Simulation summary

At the r2SCAN level, rhombohedral Fe₄NiAl₈ (R-3m) shows a volume of 15 Å³ per atom.
At the r2SCAN+rVV10 level, trigonal Ta₃NbB₄S₂ (P3m1) shows a volume of 13 Å³ per atom.
At the r2SCAN level, trigonal SrGeTeO₆ (P312) shows a volume of 14 Å³ per atom. In experiments on it, the volume is 13.34 Å³/atom (diffraction).
According to r2SCAN+D4, C2H6O4N2S (C2) (no spin) has a volume of 10 Å³ per atom.
At the r2SCAN+rVV10 level, LiBePS4 (P-42c) shows a volume of 19 Å³ per atom.
At the PBE level, tetragonal Zr₂CoH₅ (I4cm) shows a volume of 8 Å³ per atom. Measurements on Zr2CoH5 (P4/ncc) find a volume of 8.40 Å³/atom (diffraction).
At the r2SCAN level, rhombohedral ThNi₂Al (R-3m) shows a volume of 17 Å³ per atom.
According to r2SCAN, tetragonal Cs₃(N₃)Se (P-42₁m) has a volume of 34 Å³ per atom.
At the r2SCAN+rVV10 level, trigonal PbBiTh₄N₄ (P-3m1) shows a volume of 23 Å³ per atom.
At the r2SCAN level, triclinic AgHg₂GaF₆ (P-1) shows a volume of 15 Å³ per atom.
According to r2SCAN+rVV10, tetragonal (NH₄)₂MoCl₆ (I4/mmm) has a volume of 14 Å³ per atom.
At the r2SCAN+U level, CsCoFeO4 (C2) shows a volume of 18 Å³ per atom.
At the r2SCAN level, Na2GeO2Te (P21) shows a volume of 22 Å³ per atom.
At the r2SCAN level, cubic Ni₃VTe₄ (P-43m) shows a volume of 23 Å³ per atom.
According to r2SCAN+D4, rhombohedral P₂Cl₇ (R3) has a volume of 28 Å³ per atom.
At the r2SCAN level, Pt2ZnBi2 (Immm) shows a volume of 21 Å³ per atom.
According to r2SCAN, orthorhombic Ti₅AuN₂ (Cmmm) has a volume of 13 Å³ per atom.
At the r2SCAN level, tetragonal FePd (P4/nmm) shows a volume of 14 Å³ per atom.
At the PBE level, tetragonal Sc₂RuAl (P4/mmm) shows a volume of 18 Å³ per atom.
At the HSE06+D3 level, hexagonal RbNbSe₂ (P6₃/mmc) shows a volume of 22 Å³ per atom.
At the r2SCAN level, rhombohedral Li₂WTcO₆ (R3) shows a volume of 10 Å³ per atom.
According to r2SCAN, orthorhombic SrCeN₂ (Pmmm) has a volume of 17 Å³ per atom. Experiment gives SrCeN2 (R-3m) a volume of 17.00 Å³/atom (diffraction).
According to r2SCAN, tetragonal Ba₃GaS₄Cl (I4/mcm) has a volume of 27 Å³ per atom. In experiments on Ba3GaS4Cl (Pnma), the volume is 27.44 Å³/atom (153 K, diffraction).
According to r2SCAN+U, monoclinic Rb₂FeGaO₄ (Pc) has a volume of 17 Å³ per atom.
According to r2SCAN+U, orthorhombic Cs₂VF₆ (Cmcm) has a volume of 18 Å³ per atom.
At the r2SCAN+rVV10 level, monoclinic BaCaCl₄ (C2/c) shows a volume of 30 Å³ per atom.
At the r2SCAN+rVV10 level, orthorhombic NaBiO₂ (Fdd2) shows a volume of 15 Å³ per atom. As measured, NaBiO2 (C2/c) has a volume of 15.60 Å³/atom (diffraction).
At the r2SCAN level, tetragonal RbKLaTaO₅ (P4/nmm) shows a volume of 18 Å³ per atom.
At the r2SCAN level, tetragonal WMn₈Ni (P4/m) shows a volume of 14 Å³ per atom.
According to r2SCAN, monoclinic Ba₂IrH₅ (Cc) has a volume of 16 Å³ per atom.
According to PBE, tetragonal BaSrTe₄ (P4/nbm) has a volume of 37 Å³ per atom.
According to r2SCAN, rhombohedral AgTaO₃ (R-3) has a volume of 14 Å³ per atom. Experiment gives AgTaO3 (R3c) a volume of 12.10 Å³/atom (diffraction).